Computed values

| compound | space group | case | functional | remark | result | observed |
|---|---|---|---|---|---|---|
| KAsF6 | R-3 | (11-20) surface, 7.4 Å film | HSE06@PBE | - | ionization potential (IP) 11.4 eV | - |
| Cd6SSe3Te2 | P3m1 | Ga substituting for Cd (site 6 of 6), 5.56% Ga | r2SCAN | - | a 4.415 Å; cell length c 21.52 Å; average of the 4 shortest interatomic distances from the doping site 2.604 Å; change in average atomic volume -0.237 % | - |
| PdPtSi | I-4m2 | point defect Au_Pt, 1 in 8 | PBEsol | - | density of states N(E) averaged over approximately E_F ± 0.4 eV 0.430 states/eV per atom | - |
| CdZn4S5 | R3m | (11-20) surface, 5.8 Å film | PBE | - | electron affinity χ 3.4 eV | - |
| Sb2SSeTe | R3m | - | HSE06@PBE | - | calculated band gap 0.6 eV | - |
| MgGaInO4 | R3m | neutral point defect In_Ga, 28-atom cell | PBE | - | calculated maximum bandgap in the neighbourhood of the Fermi energy 2.101 eV; calculated HOMO-LUMO energy gap ΔE_HL 2.101 eV | - |
| orthorhombic indium monosulfide | Pnnm | (010) face, 16.0 Å film | LDA | doubtful: it includes the strain energy of another functional's geometry | surface energy per unit area 0.9 J m⁻² | - |
| KLi2PS4 | I-42m | (100) surface, 13.0 Å film | PBE | - | electron affinity χ 3.3 eV | - |
| rutile molybdenum dioxide | - | neutral point defect O_i, 24-atom cell | PBE | doubtful | density of states N(E) averaged over approximately E_F ± 0.4 eV 0.525 states/eV per atom; spin polarization near the Fermi level 5.36 %; total magnetic moment per cell 0.990 μB; largest on-site spin moment 0.635 μB | - |
| Au5CuNi6 | Pmm2 | - | r2SCAN | doubtful: it includes the strain energy of another functional's geometry | E_f 0.2 eV atom⁻¹ | - |
| Pt3Zr2S3Se7 | P3m1 | neutral point defect V_Pt (site 1 of 3), 45-atom cell, from the pure elements | PBE+D3(BJ) | - | ΔE_f 3.7 eV | - |
| SnGe | Imm2 | - | r2SCAN | - | a 4.329 Å; cell parameter along the b axis 4.335 Å; cell length c 30.73 Å | - |
| strontium disilicide (SrSi2) | R-3m | (11-20) face, 9.7 Å film | PBE | - | density of states N(E) averaged over approximately E_F ± 0.2 eV 0.495 states/eV per atom | - |
| cadmium(II) oxide (CdO) | Fm-3m | neutral point defect V_O, 32-atom cell, O-rich | r2SCAN | - | ΔE_f 3.3 eV | - |
| gallium(III) arsenide (GaAs) | Cmc21 | under +1% of biaxial strain in the (10-10) plane | PBEsol | - | a 4.028 Å; cell parameter along the b axis 6.869 Å; cell length c 6.640 Å | - |
| zinc-blende AlP | F-43m | (110) surface, 11.6 Å film | r2SCAN | - | ionization potential (IP) 6.0 eV | - |
| CoMnLi2As2 | P-4m2 | - | PBE | doubtful | net magnetic moment μ 0.3 μB per atom | - |
| Zn3MgO4 | R3m | (11-20) face, 8.1 Å film | PBEsol | - | ionization potential (IP) 5.7 eV | - |
| Si3C2Ge | P21 | - | LDA | - | E_f 0.2 eV atom⁻¹ | - |
| zinc-blende ZnSe | F-43m | - | PET-OMAD-S+D3(BJ) (machine-learned potential) | - | cell volume per atom 22 Å3/atom | volume 22.55 Å³/atom (diffraction) |
| indium(III) nitride (InN) | - | film with its surfaces parallel to the (11-20) planes, about 7 Å thick, with Ga for the outermost In | SCAN | - | calculated minimum vertical band gap 1.016 eV | - |
| Nb2S5 | C2 | (100) face, 7.8 Å film | r2SCAN | - | surface energy per unit area 0.1 J m⁻² | - |
| MoWS2Se2 | Pm | ultrathin sheet, 1 layer | HSE06@PBE | doubtful | electron affinity χ 3.1 eV | - |
| TiRu2Al | P4/mmm | neutral Ru vacancy, 32-atom cell, from the pure elements | r2SCAN | - | ΔE_f 2.5 eV | - |